formula  space group  case  method  remark  calculated E_gap [eV]  experimental value
Hf2V2CN3(010)  C2/m, no. 12  7.7 Å thick film  DFT (r2SCAN)  -  0.00  -
GaAlNAs  R3m, no. 160  -  DFT (r2SCAN)  -  0.00  -
Al2CS(11-20)  R3m, no. 160  6.9 Å thick film  DFT (PBEsol)  -  1.08  -
Co2GeSi(100)  P21, no. 4  9.1 Å thick film  PW91  -  0.00  -
1T-SnSe2  P-3m1  -  DFT (LDA)  -  0.16  band gap 1.0 eV
In2PAs(11-20)  P3m1, no. 156  4.2 Å thick film  PBE0@PBE  -  3.19  -
Sc2InAlN4(11-20)  P3m1, no. 156  6.9 Å thick film  HSEsol  -  2.55  -
Nowotny–Juza LiZnP  -  -  HSE06@PBE  -  1.98  band gap 2.04 eV (direct)
In2AlP2Sb(11-20)  P-3m1, no. 164  3.8 Å thick film  DFT (r2SCAN)  -  0.18  -
Mg5SSe3Te(100)  Imm2, no. 44  6.4 Å thick film  DFT (PBE)  -  2.00  -
cubic CaTiO3  Pm-3m  -  RPBE  -  1.95  CaTiO3 (orthorhombic perovskite, Pnma): band gap 3.62 eV (powder, 300 K, UV-vis diffuse reflectance)
SnO2(0001)  P3221, no. 154  10.4 Å thick film  PBEsol+D3  -  1.79  bulk SnO2 (phase not stated): band gap 3.6 eV (bulk, approximate)
InGaO3  P63/mmc  -  MS2  -  1.46  InGaO3 (β-Ga2O3 type, C2/m): band gap 3.3 eV (approximate)
HfZrS4  C2/m, no. 12  two-dimensional (2D) nanosheet, thickness 1 layer  r2SCAN+rVV10  -  1.42  -
corundum-type In2O3  R-3c, no. 167  -  DFT (PBEsol)  -  0.87  band gap 3.0 eV (corundum type, approximate)
ThCu2(11-20)  P6/mmm, no. 191  10.8 Å thick film  DFT (r2SCAN)  -  0.00  -
Zr2TiSSe5  Cm  -  PBE+D3(BJ)  -  0.00  -
CdGeN2(11-20)  R3m, no. 160  10.0 Å thick film  DFT (LDA)  doubtful: the gap is so narrow that the bands may be crossed or inverted  0.09  -
SnSiO4(010)  Cmmm, no. 65  9.6 Å thick film  HSE06@PBE  -  3.21  -
Cd2SnO4  -  (010) slab, thickness ≈ 10 Å, Zn substituted for the outermost Cd  HSE06@PBE  -  2.46  -
CrB-type CaSi  -  -  DFT (LDA)  -  0.00  -
rock-salt CsCl  Fm-3m  (001) surface, 3.4 Å film  PBEsol+D3(BJ)  -  4.53  bulk CsCl (Pm-3m): band gap 8.1 eV
Li2TaNbO6(11-20)  R-3, no. 148  7.7 Å thick film  HSE06@PBE  doubtful: the cells may differ in a second way, such as a distortion that only some of them made, so their differences needn't come from the stated change  4.72  -
AlN(110)  Fm-3m, no. 225  22.9 Å thick film  PBE0@PBE  -  3.20  bulk AlN (phase not stated): band gap 6.2 eV (298 K, second group's measurement, ±0.1 eV, optical absorption)